Q: What does HSE06 give for CsK2InBr4 (I4/mmm) (2 GPa)?
A: The lattice constant a is 6.645 Å, the lattice constant c is 13.23 Å, the density is 3.671 g/cm³, the mean distance to the nearest neighbour is 3.256 Å, the shortest distance from K to its first shell of neighbours is 3.307 Å and the longest distance from K to its first shell of neighbours is 3.326 Å.

Q: What does r2SCAN give for BaAgNiAl5 (C2)?
A: The lattice constant a is 8.445 Å, the lattice constant b is 10.19 Å, the lattice constant c is 4.150 Å, the density is 4.686 g/cm³ and the mean distance to the nearest neighbour is 2.564 Å.

Task: estimate the r2SCAN result for Sc5HfN5 (C2/m).
Answer: lattice constant a 10.12 Å, lattice constant b 4.500 Å, lattice constant c 6.380 Å, density 5.709 g/cm³, mean distance to the nearest neighbour 2.211 Å and β of the conventional cell 108.6 °

Task: estimate the PBEsol result for Pt2Mo-type VNi2 (Immm).
Answer: lattice constant a 2.497 Å, lattice constant b 3.518 Å, lattice constant c 7.505 Å, density 8.478 g/cm³ and mean distance to the nearest neighbour 2.487 Å
Experimentally, it has a = 2.559, b = 3.549, c = 7.641 Å (diffraction, on the paper's own axes).

Q: What does HSE06 give for K5HF4 (R-3m)?
A: The lattice constant a is 3.837 Å, the lattice constant c is 47.06 Å, the density is 2.263 g/cm³ and the mean distance to the nearest neighbour is 2.707 Å.

Q: What does r2SCAN give for In2Al3N3P2 (R3m) (-3% uniaxial deformation along [0001])?
A: The lattice constant a is 3.546 Å, the lattice constant c is 43.38 Å, the density is 4.371 g/cm³, the mean distance to the nearest neighbour is 2.049 Å, the shortest distance from N to its first shell of neighbours is 1.860 Å and the longest distance from N to its first shell of neighbours is 2.164 Å.

Q: What does r2SCAN give for Lu2Cr2C3 (C2/m) (-0.8% isotropic strain within the (100) plane)?
A: The lattice constant a is 10.50 Å, the lattice constant b is 3.244 Å, the lattice constant c is 5.393 Å, the density is 9.219 g/cm³, the mean distance to the nearest neighbour is 2.044 Å and the shortest distance from Lu to its first shell of neighbours is 2.360 Å.

Q: What does r2SCAN give for Nb3B4 (Immm)?
A: The lattice constant a is 3.144 Å, the lattice constant b is 3.301 Å, the lattice constant c is 14.10 Å, the density is 7.309 g/cm³, the mean distance to the nearest neighbour is 2.071 Å and the shortest distance from Nb to its first shell of neighbours is 2.370 Å.
In the lab, Nb3B4 (Immm) shows a = 3.137, b = 3.305, c = 14.82 Å (diffraction, on the paper's own axes) and a density of 7.3 g/cm³.

Q: What does PBEsol give for Fe2Co5Ni5 (C2/m) (+1% biaxial strain in the (010) plane)?
A: The lattice constant a is 10.49 Å, the lattice constant b is 3.467 Å, the lattice constant c is 7.818 Å, the density is 9.124 g/cm³, the mean distance to the nearest neighbour is 2.447 Å and the shortest distance from Ni to its first shell of neighbours is 2.446 Å.

Task: estimate the r2SCAN result for SnSi3C2Ge2 (Cm) (at 3 GPa).
Answer: lattice constant a 11.20 Å, lattice constant b 3.146 Å, lattice constant c 7.162 Å, density 4.949 g/cm³, mean distance to the nearest neighbour 2.061 Å and shortest distance from Ge to its first shell of neighbours 2.331 Å

Q: What does r²SCAN+D3(BJ) give for SbGaSe2Te (R3m) (2 GPa)?
A: The lattice constant a is 3.905 Å, the lattice constant c is 56.01 Å, the density is 6.424 g/cm³, the mean distance to the nearest neighbour is 2.746 Å, the shortest distance from Te to its first shell of neighbours is 2.655 Å and the longest distance from Te to its first shell of neighbours is 2.905 Å.

Task: estimate the HSE06 result for Cd3Zn5S6Te2 (P3m1) (-0.8% biaxial strain in the (0001) plane).
Answer: lattice constant a 4.055 Å, lattice constant c 26.91 Å, density 4.819 g/cm³, mean distance to the nearest neighbour 2.426 Å, shortest distance from Te to its first shell of neighbours 2.576 Å and longest distance from Te to its first shell of neighbours 2.811 Å